Q: What does PET-OMAD-S (machine-learned potential) give for CdHgZnS3 in Imm2?
A: The B_0 is 64 GPa.

Task: estimate the rVV10 result for Mo1 Te6 V2 in C2/m, #12 (under uniaxial strain of -2.25% in the [010] direction, other dimensions fixed).
Answer: calculated band gap 0.00 eV

Task: estimate the r²SCAN+D3(BJ) result for Au2 Cs1 Rb1 in P4/mmm, #123.
Answer: atomic volume 35.2 Å³/atom

Task: estimate the r2SCAN meta-GGA result for WC-type niobium(III) nitride (-2% axial strain in the [11-20] direction).
Answer: mean ε_trans 0.430 %

Task: estimate the PBEsol+DMFT result for cubic titanium trialuminide (+4.5% shear deformation between [110] and [001]).
Answer: largest local d moment surviving at long times in the paramagnet 0.158 μB, maximum equal-time d-shell moment 1.656 μB and quasiparticle mass renormalization 1.129

Q: What does r2SCAN meta-GGA give for Ba1 O6 Pb1 W1 in P312, #149?
A: The minimum optical phonon frequency ω_min at the Γ point (imaginary modes negative) is 28.71 1/cm, the mean electronic dielectric constant ε_∞ is 4.521 and the polarization-averaged long-wavelength refractive index is 2.126.

Q: What does DFT (PBEsol) give for Hf1 Ir1 Mg1 Rh1 in F-43m, #216?
A: The stiffness matrix element C44 is 97.75 GPa, the unscreened plasma energy averaged over polarisation directions is 2.434 eV, the orientation-averaged ρλ product is 42.73 10⁻¹⁶ Ω m², the Poisson's ratio (Hill) is 0.319, the polycrystalline longitudinal sound velocity is 4.694 km/s and the speed of sound (shear waves, polycrystal) is 2.422 km/s.

Q: What does r2SCAN meta-GGA give for Ge3 N4 O2 Ti1 in P1, #1?
A: The crystal density is 4.032 g/cm³, the nearest-neighbor distance averaged over all atoms is 1.791 angstrom, the a-axis lattice constant is 5.206 angstrom, the b lattice parameter is 5.601 angstrom, the unit-cell parameter c is 5.610 angstrom and the average distance between Ge and its 4 nearest neighbours is 1.815 angstrom.

Q: What does DFT (PBEsol) give for Mg2 Se1 Te1 in P3m1, #156 (remark: without LO-TO splitting)?
A: The ω_max(Γ) is 292 1/cm.

Task: estimate the DFT (PBEsol) result for PbBi2SnO6 in R3 (remark: without LO-TO splitting).
Answer: ω_max(Γ) 544 1/cm

Task: estimate the r2SCAN meta-GGA result for Au1 Cu1 Ge2 Lu2 in P3m1, #156.
Answer: formation energy -0.76 eV per atom

Task: estimate the DFT (PBEsol) result for Rb2LiAsF6 in Fm-3m.
Answer: atomic volume 14.6 Å³/atom

Q: What does r²SCAN+rVV10 give for Mg1 Na2 Pb1 Se4 in I-4, #82 (1 GPa) (remark: doubtful: it relaxed to a cell whose proportions differ from the given one's by over 8%)?
A: The calculated band gap is 1.29 eV.

Experimentally, CaTiO3 (Pnma) has a volume of 11.17 Å³/atom (diffraction).
Task: estimate the PET-OMAD-S (machine-learned potential) result for CaTiO3 (calcium titanium trioxide) in Imma, #74.
Answer: atomic volume 11.1 Å³/atom

Q: What does r2SCAN meta-GGA give for Al5 In1 N6 in P31m, #157?
A: The calculated E_g^dir is 3.607 eV.

Q: What does optB88-vdW give for Ba2ZrTiN4 in I-4?
A: The stiffness matrix element C33 is 85.05 GPa, the stiffness matrix element C44 is 31.81 GPa, the Poisson's ratio (Hill) is 0.359, the polycrystalline longitudinal sound velocity is 4.933 km/s, the speed of sound (shear waves, polycrystal) is 2.315 km/s and the Debye temperature Θ_D from the average sound velocity is 292.5 K.

Task: estimate the DFT-LDA result for Mn1 Ni5 in Cmmm, #65 (in the TaNi5 lattice).
Answer: magnetic moment per atom 0.96 μ_B/atom

In experiments on InSb (F-43m), the volume is 33.98 Å³/atom (diffraction).
Task: estimate the DFT (PBEsol) result for InSb-IV in Cmcm.
Answer: atomic volume 27.0 Å³/atom

Task: estimate the HSE06+D3(BJ) result for SnSTe in P63mc (+1% uniaxial strain along [1-100]) (remark: without LO-TO splitting).
Answer: ω_max(Γ) 298 1/cm

Q: What does HSE06 hybrid DFT give for Ta1 W3 in Pmm2, #25?
A: The formation energy is 0.11 eV per atom.

Q: What does TM give for Cd1 Cs2 O2 in I4/mmm, #139?
A: The formation energy is -1.10 eV per atom.

Task: estimate the rVV10 result for Hf1 S4 Sn1 in P-3m1, #164 (in the HfTiS4 lattice).
Answer: calculated band gap 0.72 eV

Q: What does HSE06 hybrid DFT give for Ir4 Ru1 in R-3m, #166?
A: The formation energy is -0.02 eV per atom.

Task: estimate the PET-OMat-S (machine-learned potential) result for SrMg3Cd2 in P6/mmm (remark: without LO-TO splitting).
Answer: ω_max(Γ) 281 1/cm